Simulation summary

Compound  Space group  Case  Theory  Remark  Result  lab value
CeRu2Si2  I4/mmm  uniaxial [100] strain of -2%  PBEsol  -  lattice parameter c 9.636 Å; mass per unit volume 8.035 g/cm3; average nearest-neighbor distance 2.511 Å; shortest Si–neighbor distance in the first coordination shell 2.357 Å; first-shell Si bond distance (max.) 2.517 Å; average lateral strain 0.724 %  unstrained CeRu2Si2 (I4/mmm): a = 4.185, c = 9.794 Å (diffraction)
MnFeGe4  I422  under biaxial strain of +1% in the (100) plane  PBEsol  -  lattice parameter c 4.952 Å; mass per unit volume 7.832 g/cm3; average nearest-neighbor distance 2.511 Å; shortest Ge–neighbor distance in the first coordination shell 2.529 Å; first-shell Ge bond distance (max.) 3.149 Å; (100) out-of-plane strain -0.433 %  -
otavite (CdCO3)  R-3c  under biaxial strain of +0.75% in the (10-10) plane  r2SCAN  -  lattice parameter c 16.41 Å; mass per unit volume 4.907 g/cm3; average nearest-neighbor distance 1.494 Å; shortest Cd–neighbor distance in the first coordination shell 2.303 Å; first-shell Cd bond distance (max.) 2.318 Å; (10-10) out-of-plane strain -0.767 %  unstrained CdCO3 (calcite type (otavite), R-3c): a = 4.92, c = 16.298 Å (299 K, X-ray diffraction); unstrained CdCO3 (otavite, R-3c): density 5 g/cm³
CsSnClIBr  P4/mmm  uniaxial [100] strain of +2.4%  r2SCAN  -  lattice parameter c 22.06 Å; mass per unit volume 3.918 g/cm3; average nearest-neighbor distance 3.134 Å; shortest Sn–neighbor distance in the first coordination shell 2.711 Å; first-shell Sn bond distance (max.) 3.121 Å; average lateral strain -0.278 %  -
V2AlC MAX phase  P63/mmc  +1.2% uniaxial strain along [11-20]  r2SCAN  -  lattice parameter c 13.08 Å; mass per unit volume 4.911 g/cm3; average nearest-neighbor distance 2.187 Å; shortest Al–neighbor distance in the first coordination shell 2.722 Å; first-shell Al bond distance (max.) 2.921 Å; average lateral strain -0.258 %  unstrained V2AlC (211 MAX, P63/mmc): c = 13.13 Å (powder); unstrained V2AlC (P63/mmc): density 4.87 g/cm³ (theoretical density from lattice parameters)
AgCu2Au  P3m1  under biaxial strain of -1.2% in the (10-10) plane  PBEsol  -  lattice parameter c 8.622 Å; mass per unit volume 12.63 g/cm3; average nearest-neighbor distance 2.563 Å; shortest Ag–neighbor distance in the first coordination shell 2.662 Å; first-shell Ag bond distance (max.) 2.915 Å  -
beta-MgCl2  P-3m1  +1.5% biaxial strain in the (0001) plane  r2SCAN+D3(BJ)  doubtful  lattice parameter c 5.776 Å  unstrained MgCl2 (P-3m1): a = 3.641, c = 5.927 Å (diffraction)
Mg4CePtAg2  R-3m  uniaxial [11-20] strain of -1.5%  PBEsol  -  lattice parameter c 26.40 Å; mass per unit volume 6.602 g/cm3; average nearest-neighbor distance 2.728 Å; shortest Pt–neighbor distance in the first coordination shell 2.559 Å; first-shell Pt bond distance (max.) 2.794 Å; average lateral strain 0.606 %  -
trigonal Se  P3221  -  r2SCAN+D3(BJ)  -  lattice parameter c 5.021 Å; mass per unit volume 4.854 g/cm3; average nearest-neighbor distance 2.384 Å; d_min(Se–any atom) 2.384 Å  a = 4.364, c = 4.959 Å (grey, hexagonal (A8), 293 K), density 4.79 g/cm³ (metallic, 298 K)
InGa4Al3Sb8  R3m  under biaxial strain of -1.2% in the (10-10) plane  PBEsol  -  lattice parameter c 84.61 Å; mass per unit volume 5.161 g/cm3; average nearest-neighbor distance 2.645 Å; shortest Sb–neighbor distance in the first coordination shell 2.621 Å; first-shell Sb bond distance (max.) 2.789 Å; (10-10) out-of-plane strain 0.862 %  -
CsGaF4  I-4m2  -  PBE  doubtful  lattice parameter c 4.194 Å  -
Ba3SnTi2O9  P4/mmm  +1% biaxial strain in the (100) plane  PBE  -  lattice parameter c 12.31 Å; mass per unit volume 6.229 g/cm3; average nearest-neighbor distance 2.185 Å; shortest Sn–neighbor distance in the first coordination shell 2.025 Å; first-shell Sn bond distance (max.) 2.159 Å; (100) out-of-plane strain -0.677 %  -
SnSi3  P-3m1  under biaxial strain of -1% in the (10-10) plane  PBEsol  -  lattice parameter c 13.20 Å; mass per unit volume 3.671 g/cm3; average nearest-neighbor distance 2.402 Å; shortest Si–neighbor distance in the first coordination shell 2.342 Å; first-shell Si bond distance (max.) 2.579 Å; (10-10) out-of-plane strain 0.648 %  -
CoCu  P-6m2  +0.8% biaxial strain in the (10-10) plane  PBE  -  lattice parameter c 4.298 Å; mass per unit volume 8.771 g/cm3; average nearest-neighbor distance 2.487 Å; shortest Cu–neighbor distance in the first coordination shell 2.487 Å; first-shell Cu bond distance (max.) 2.592 Å; (10-10) out-of-plane strain -0.606 %  -
Cd2InGaO5  P63/mmc  under biaxial strain of +0.8% in the (10-10) plane  PBE  -  lattice parameter c 24.45 Å; mass per unit volume 6.344 g/cm3; average nearest-neighbor distance 2.110 Å; shortest O–neighbor distance in the first coordination shell 1.969 Å; first-shell O bond distance (max.) 2.275 Å; (10-10) out-of-plane strain -0.994 %  -
TiTaO4  I-4m2  uniaxial [100] strain of -1%  PBE  -  lattice parameter c 9.927 Å; mass per unit volume 6.369 g/cm3; average nearest-neighbor distance 1.995 Å; shortest O–neighbor distance in the first coordination shell 1.984 Å; first-shell O bond distance (max.) 2.119 Å; average lateral strain 0.510 %  -
CuHFCl  R3m  under biaxial strain of +2% in the (0001) plane  PBE+D3(BJ)  doubtful  lattice parameter c 16.12 Å  -
L10 PtZn  P4/mmm  -  PBE  doubtful  lattice parameter c 3.539 Å  a = 2.864, c = 3.51 Å (diffraction)
KLaRu2O6  P4/mmm  under biaxial strain of -2% in the (100) plane  PBEsol  -  lattice parameter c 7.487 Å; mass per unit volume 6.796 g/cm3; average nearest-neighbor distance 2.069 Å; shortest K–neighbor distance in the first coordination shell 2.788 Å; first-shell K bond distance (max.) 2.890 Å; (100) out-of-plane strain 1.656 %  -
In3GaSe4  P3m1  under biaxial strain of -2% in the (10-10) plane  PBE+D3(BJ)  -  lattice parameter c 16.15 Å; mass per unit volume 5.564 g/cm3; average nearest-neighbor distance 2.602 Å; shortest Ga–neighbor distance in the first coordination shell 2.519 Å; first-shell Ga bond distance (max.) 2.612 Å; (10-10) out-of-plane strain 1.097 %  -
ScInGa2O6  R3  uniaxial [1-100] strain of -2.4%  PBEsol  -  lattice parameter c 14.13 Å; mass per unit volume 6.053 g/cm3; average nearest-neighbor distance 1.967 Å; shortest Ga–neighbor distance in the first coordination shell 1.928 Å; first-shell Ga bond distance (max.) 2.100 Å; average lateral strain 0.845 %  -
tetragonal Sr3Ru2O7  -  under biaxial strain of -0.75% in the (100) plane  PBE  -  lattice parameter c 20.32 Å; mass per unit volume 6.001 g/cm3; average nearest-neighbor distance 2.125 Å; shortest O–neighbor distance in the first coordination shell 1.971 Å; first-shell O bond distance (max.) 2.000 Å; (100) out-of-plane strain 0.380 %  unstrained Sr3Ru2O7 (I4/mmm): a = 3.887, c = 20.732 Å (295 K, powder X-ray diffraction)
P-AuBr  -  uniaxial [100] strain of -0.75%  PBE+D3(BJ)  -  lattice parameter c 12.45 Å; mass per unit volume 8.457 g/cm3; average nearest-neighbor distance 2.493 Å; shortest Br–neighbor distance in the first coordination shell 2.493 Å; first-shell Br bond distance (max.) 2.493 Å; average lateral strain 0.301 %  unstrained AuBr (P42/ncm): a = 4.296, c = 12.146 Å (diffraction); unstrained AuBr (phase not stated): density 7.9 g/cm³
Sr2NiCoO6  P4/mmm  -1.2% biaxial strain in the (100) plane  PBEsol  -  lattice parameter c 3.777 Å; mass per unit volume 6.060 g/cm3; average nearest-neighbor distance 2.024 Å; shortest Ni–neighbor distance in the first coordination shell 1.889 Å; first-shell Ni bond distance (max.) 1.892 Å; (100) out-of-plane strain 0.991 %  -
TaWAl10  P312  uniaxial [11-20] strain of -1.2%  r2SCAN  -  lattice parameter c 8.919 Å; mass per unit volume 5.715 g/cm3; average nearest-neighbor distance 2.748 Å; shortest Al–neighbor distance in the first coordination shell 2.735 Å; first-shell Al bond distance (max.) 2.869 Å; average lateral strain 0.271 %  -
LiAgF2  I-42d  -  PBE  doubtful  lattice parameter c 8.329 Å  -
Mn2ZrTiO6  R3  uniaxial [1-100] strain of +1%  PBEsol  -  lattice parameter c 14.11 Å; mass per unit volume 5.101 g/cm3; average nearest-neighbor distance 1.984 Å; shortest Mn–neighbor distance in the first coordination shell 2.044 Å; first-shell Mn bond distance (max.) 2.312 Å; average lateral strain -0.358 %  -
ScGaAl2O6  R3  under biaxial strain of +1.2% in the (10-10) plane  LDA  -  lattice parameter c 13.55 Å; mass per unit volume 4.632 g/cm3; average nearest-neighbor distance 1.892 Å; shortest Sc–neighbor distance in the first coordination shell 2.007 Å; first-shell Sc bond distance (max.) 2.201 Å; (10-10) out-of-plane strain -0.899 %  -
SrCaRu2O6  I-42m  +2% uniaxial strain along [100]  r2SCAN  -  lattice parameter c 7.601 Å; mass per unit volume 5.944 g/cm3; average nearest-neighbor distance 2.059 Å; shortest Sr–neighbor distance in the first coordination shell 2.501 Å; first-shell Sr bond distance (max.) 3.038 Å; average lateral strain -0.629 %  -
Co3NiSi8  R-3m  uniaxial [11-20] strain of +0.5%  PBE  -  lattice parameter c 37.22 Å; mass per unit volume 4.926 g/cm3; average nearest-neighbor distance 2.302 Å; shortest Ni–neighbor distance in the first coordination shell 2.337 Å; first-shell Ni bond distance (max.) 2.383 Å; average lateral strain -0.155 %  -
ErPt5  P6/mmm  uniaxial [11-20] strain of -2.4%  PBEsol  -  lattice parameter c 4.412 Å; mass per unit volume 18.03 g/cm3; average nearest-neighbor distance 2.692 Å; shortest Er–neighbor distance in the first coordination shell 3.001 Å; first-shell Er bond distance (max.) 3.445 Å; average lateral strain 0.712 %  -
tetragonal PbTiO3  P4mm  -  PBEsol  doubtful  lattice parameter c 4.193 Å  a = 3.902, c = 4.143 Å (tetragonal perovskite)